First-principles data

crystal  space group  case  expt.  method  remark  result
NiSi2  Fm-3m  -  volume = 13.17 Å³/atom (diffraction)  PBE  -  atomic volume 13.4 Å^3/atom
Cd1 Hg1 Se2  #160  -  -  Stillinger-Weber (force field)  -  bulk modulus K 53 GPa
Ga1 In1 S2  -  free-standing 2D crystal, using the InGaSe2 cell parameters  -  r2SCAN+SOC  -  calculated E_g (direct) 1.623 eV
AgSnF6  P-1  -  volume = 14.73 Å³/atom (diffraction)  PET-MAD-S 1.6 (machine-learned potential)  -  atomic volume 14.6 Å^3/atom
Co1 Ni2 Ru1 Si8  #123  -  -  PET-OMat-S (machine-learned potential)  -  G_Hill 48.47 GPa; Hill Young's modulus E_H 132.0 GPa; c11 200.8 GPa; c12 139.5 GPa; c13 135.9 GPa; c33 202.6 GPa
Ta2 W1  #139  using the WMo2 cell parameters  -  PBE  -  mean density of states in a window of roughly ±0.2 eV centred on E_F 0.862 states/eV per atom; avg. Fermi velocity v_F 5.805 10⁵ m/s
SrPbTiSnO6  P4mm  -  -  SevenNet-l3i5+D3(BJ) (machine-learned potential)  -  frequency of the lowest Γ-point optical mode (negative values denote imaginary frequencies) -107.1 cm-1
S4 Sn1 V1  #156  AFM, alternating (10-10) planes  -  PBE+D3(BJ)  -  magnetic moment per atom 0.00 μ_B/atom
Cu2 Ge1 Se4 Zn1  #82  -1.5% isotropic strain within the (100) plane  unstrained Cu2 Ge1 Se4 Zn1 (tetragonal): density = 5.48 g/cm³; unstrained Cu2 Ge1 Se4 Zn1 (I-4): a = 5.607, c = 11.04 Å (powder XRD)  LDA  -  unit-cell parameter c 10.78 Å; ρ_calc 5.899 g/cm³; average nearest-neighbor distance 2.350 Å; shortest Ge–neighbor distance in the first coordination shell 2.394 Å; maximum first-shell bond length around germanium 2.394 Å; (100) out-of-plane strain 1.844 %
FeSi-type RuSi  -  -  -  PBE  -  atomic volume 13.3 Å^3/atom
Ba1 Ca1 O6 Ti2  #123  -  -  GLLB-SC  doubtful  hole effective mass m_h* harmonically averaged over directions 1.366 mₑ
Co1 Cu2 Ni1  #47  -  -  PBEsol  -  mean density of states in a window of roughly ±0.2 eV centred on E_F 1.198 states/eV per atom; avg. Fermi velocity v_F 2.432 10⁵ m/s; spin polarization near the Fermi level -67.14 %; largest single-site spin moment (m_max) 1.618 μB
Ga1 In1 O4 Zn1  #160  -1.2% isotropic strain within the (0001) plane  -  SevenNet-l3i5 (machine-learned potential)  -  atomic volume 12.0 Å^3/atom
Se5 V2  #55  at p = 3 GPa  -  LDA  doubtful: it includes the strain energy of another functional's geometry  relative enthalpy ΔH vs. the I4/mmm polymorph -327.0 meV per atom
Ge1 O6 Ti2  #21  -  -  PBEsol  -  atomic volume 19.0 Å^3/atom
Hg7 S1 Se6  #44  -  -  Stillinger-Weber (force field)  -  frequency of the lowest Γ-point optical mode (negative values denote imaginary frequencies) 28.63 cm-1
Bi1 Hf2 K1 O6  #121  -  -  r2SCAN+rVV10  -  formation energy -2.90 eV per atom
monoclinic Ag3VO4  -  -2.25% isotropic strain within the (001) plane  -  HSE06  -  calculated energy band gap 2.05 eV
Ge1 Si1 Ta1  #153  (11-20) plane strained biaxially by +2%, remaining dimensions unchanged  unstrained Ge1 Si1 Ta1 (phase not stated): band gap = 0 eV (metallic, no gap)  PBEsol  -  calculated energy band gap 0.00 eV
hcp Mg  #194  -1% isotropic strain within the (0001) plane  unstrained Mg (P63/mmc): volume = 23.24 Å³/atom (diffraction)  PBEsol  -  atomic volume 22.1 Å^3/atom
Ge2 Hf1 N8 Si3  #5  (001) plane strained biaxially by -3%, remaining dimensions unchanged  -  r²SCAN  -  strain energy E_s 31.54 meV per atom; average in-plane stress (σ_xx + σ_yy)/2 (tensile > 0) -15.88 GPa
N3 W2 Zr1  #71  using the ZrTi2N3 cell parameters  -  PBEsol  -  mean density of states in a window of roughly ±0.2 eV centred on E_F 0.522 states/eV per atom
Al1 As1 Ga1 N1  #156  -3% isotropic strain within the (0001) plane  -  WC  -  mean density of states in a window of roughly ±0.2 eV centred on E_F 0.191 states/eV per atom
Ba1 O6 Sr1 Zr2  #187  -  -  SevenNet-0 (machine-learned potential)  without LO-TO splitting  highest Γ-point phonon frequency 641 cm-1
Cl1 H2 Na1 O1  #63  -  -  HSE06  -  calculated energy band gap 6.65 eV
Si2 Ta1 Zr1  #38  using the TiTaSi2 cell parameters  -  PBE  -  mean density of states in a window of roughly ±0.2 eV centred on E_F 0.499 states/eV per atom; avg. Fermi velocity v_F 5.900 10⁵ m/s
BaNbS3  P63/mmc  -  -  PET-OMat-S (machine-learned potential)  -  atomic volume 24.3 Å^3/atom
MgV2O4  Cmcm  -  -  PBEsol  -  magnetic moment per atom 0.47 μ_B/atom
Ga1 N2 Sc1  #166  +0.5% isotropic strain within the (0001) plane  -  PBEsol  -  frequency of the lowest Γ-point optical mode (negative values denote imaginary frequencies) 134.3 cm-1; average electronic part of the relative permittivity 9.025
Ge1 Sn1 Te2  #166  +1% isotropic strain within the (11-20) plane  -  PBEsol  -  atomic volume 28.7 Å^3/atom
Au1 Ge2  #225  -  -  PET-MAD-S 1.6 (machine-learned potential)  -  atomic volume 20.5 Å^3/atom
Ge3 Si5 Sn2  #160  +2.4% uniaxial deformation along [0001]  -  PBEsol  -  mean density of states in a window of roughly ±0.2 eV centred on E_F 0.076 states/eV per atom; strain energy E_s 5.480 meV per atom; uniaxial stress σ (positive in tension) 3.146 GPa